Computed values

α′-Ag3In (Pm-3m), +0.5% uniaxial strain along [111]
functional: HISS
calculated band gap: 0.0 eV

Zr3Nb5Pd2 (Amm2, #38)
functional: PET-MAD-S 1.6 (machine-learned potential)
energy of formation: -0.1 eV per atom

CoN (F-43m, #216)
functional: DFT (LDA)
volume: 9 Å³ per atom

Cd4ZnSeTe4 (R3m, #160)
functional: Stillinger-Weber (force field)
remark: without LO-TO splitting
top optical phonon: 264 cm⁻¹

LaAuAl3 (I4mm, #107)
functional: DFT (LDA)
calculated band gap: 0.0 eV
experimental value: band gap = 0 eV (a metal, no gap)

rock-salt ZnO (Fm-3m, #225), -1.5% uniaxial strain along [111], other dimensions held
functional: DFT-PBEsol
remark: without LO-TO splitting
top optical phonon: 253 cm⁻¹
experimental value: ZnO (P63mc): highest zone-centre phonon = 552 cm⁻¹ (the silent B1 mode, at 10 K, by inelastic neutron scattering, on a single crystal)

CdHgIn2F10 (P-1, #2)
functional: SevenNet-0 (machine-learned potential)
energy of formation: -2.1 eV per atom

Na2CdCl4 (Cmmm, #65)
functional: WC
volume: 25 Å³ per atom

ordered Mg0.5Hg0.5S (Pmc2_1, #26)
functional: DFT-HSE06
calculated smallest direct gap: 2.198 eV

RuCuBi2O6 (R3, #146), at 6 GPa
functional: optPBE-vdW
remark: not the ground state
volume: 12 Å³ per atom

In3BAl2Sb6 (Pmm2, #25)
functional: HISS
mean electron mass: 0.12 electron masses

Ta3B4 (Immm, #71)
functional: vdW-DF-cx
energy of formation: -0.8 eV per atom

Mo3RhPt2 (P4/mmm), on the lattice of Ta3RhPt2
functional: DFT-PBEsol
density of states within about 0.2 eV of the Fermi level: 0.939 states/eV per atom
Drude plasma energy (mean over directions): 4.984 eV
Drude plasma energy (in the basal plane): 5.388 eV
resistivity times mean free path, ρλ (mean over directions): 9.974 10⁻¹⁶ Ω m²
resistivity times mean free path, ρλ (in the basal plane): 8.584 10⁻¹⁶ Ω m²
resistivity times mean free path, ρλ (along c): 14.76 10⁻¹⁶ Ω m²

Cu2ScAlSe4 (I-42m, #121), +1.5% biaxial strain in the (001) plane
functional: DFT-PBEsol
energy relative to the unstrained cell: 2.108 meV/atom
mean in-plane stress, positive in tension: 1.005 GPa

thortveitite (Sc2Si2O7), -3% biaxial strain in the (100) plane
functional: PET-OMat-S (machine-learned potential)
energy relative to the unstrained cell: 16.36 meV/atom
mean in-plane stress, positive in tension: -7.420 GPa

InAlPAs (P3m1, #156)
functional: DFT-PBEsol
energy of formation: -0.3 eV per atom

NiPt2Ag3Bi6 (R-3)
functional: DFT-PBEsol
volume: 23 Å³ per atom

Ta3Cd (Cmmm)
functional: DFT-PBEsol
remark: without LO-TO splitting
top optical phonon: 169 cm⁻¹

Hf2V3Co (R-3m, #166)
functional: HSEsol
elastic constant C33: 278.6 GPa
elastic constant C44: 92.29 GPa
Poisson's ratio (Hill average): 0.330
longitudinal speed of sound in a polycrystal: 5.258 km/s
transverse speed of sound in a polycrystal: 2.651 km/s
elastic Debye temperature: 359.1 K

Cu3Si (I4/mmm)
functional: vdW-DF-cx
volume: 12 Å³ per atom

La2Cu2I (P-6m2, #187)
functional: DFT-r2SCAN
density of states within about 0.2 eV of the Fermi level: 0.680 states/eV per atom
Drude plasma energy (mean over directions): 2.627 eV
Drude plasma energy (in the basal plane): 3.175 eV
resistivity times mean free path, ρλ (mean over directions): 25.78 10⁻¹⁶ Ω m²
resistivity times mean free path, ρλ (in the basal plane): 17.76 10⁻¹⁶ Ω m²

Ca2PtAu (P4/mmm)
functional: PET-OMat-S (machine-learned potential)
volume: 23 Å³ per atom

Cu2CdSiSeTe3 (Cm)
functional: DFT-PBEsol
shear modulus (Hill average): 23.54 GPa
Young's modulus (Hill average): 62.33 GPa
Poisson's ratio (Hill average): 0.324
longitudinal speed of sound in a polycrystal: 3.929 km/s
transverse speed of sound in a polycrystal: 2.005 km/s

Cu2CdSiSe4 (Pmn21)
functional: DFT-HSE06
volume: 23 Å³ per atom